SevenNet-l3i5 (machine-learned potential) run on ZrWTi2N4 in P-3m1 finished: average volume per atom = 10.8 Å^3/atom
PBEsol run on In3Ga3N4As2 in P3m1, +0.75% uniaxial strain along [0001] finished: average volume per atom = 16.9 Å^3/atom
PBE run on ZrTiSi2 in #26 finished: average volume per atom = 16.5 Å^3/atom
SevenNet-0 (machine-learned potential) run on T1-phase NaNbO3 finished: average volume per atom = 12.4 Å^3/atom; vs experimental value: NaNbO3 (Pbcm): volume 11.88 Å³/atom (diffraction)
PBE run on Ba2RuTaO6 in #123 finished: average volume per atom = 13.6 Å^3/atom
PBE run on LaMnCo in Imma, -1.5% biaxial strain in the (001) plane finished: average volume per atom = 17.1 Å^3/atom
PET-OMat-S (machine-learned potential) run on Fe2Ir3PdNi2 in Pmm2 (remark: not the ground state) finished: average volume per atom = 13.1 Å^3/atom
SevenNet-l3i5 (machine-learned potential) run on Ta2Nb3N5 in #12, P = 4 GPa finished: average volume per atom = 10.9 Å^3/atom